Al4 Fe1 Ir2 (I4/mmm) / SCAN (remark: doubtful: it includes the strain energy of another functional's geometry) / ΔE_f: -0.8 eV/atom
V4C3O (R-3m) / PBEsol+DMFT / largest local d moment surviving at long times in the paramagnet: 0.259 μ_B / max. instantaneous d moment: 1.796 μ_B / quasiparticle mass renormalisation: 1.322
BN (P-6m2) / LDA (remark: doubtful) / hole effective mass (harmonic mean over directions): 0.898 m_0
WCo7 (I4/mmm) / PET-OMat-S (machine-learned potential) (remark: without LO-TO splitting) / highest-frequency Γ mode without LO–TO splitting: 239 cm^-1
TaNi6Cd (P4/mmm), -3% biaxial strain in the (001) plane / SevenNet-l3i5 (machine-learned potential) / strain-induced change in total energy: 18.60 meV/atom / average in-plane stress (tensile positive): -8.376 GPa
Ba1 Pt1 S6 Te1 (P3̄1m) / r2SCAN / ρ: 4.490 g/cm³ / mean nearest-neighbour distance: 2.527 Å / a-axis lattice constant: 6.324 Å / c-axis lattice parameter: 13.93 Å
wurtzite InAs (P63mc), +2.25% shear strain between [0001] and [1-100] / r2SCAN0 / calculated min. direct gap: 1.435 eV / strain-induced change in total energy: 1.224 meV/atom / shear stress: 0.629 GPa [observed: InAs (wurtzite, P63mc): band gap 0.48 eV (nanostructure, 10 K, polarized photocurrent spectroscopy)]
K1 O1 S2 V2 (P4/mmm), +0.8% biaxial strain in the (001) plane / r2SCAN / density of states within about 0.4 eV of the Fermi energy: 0.305 states/eV per atom / largest atomic spin magnetic moment: 1.739 μ_B / strain-induced change in total energy: 1.774 meV/atom / average in-plane stress (tensile positive): 1.946 GPa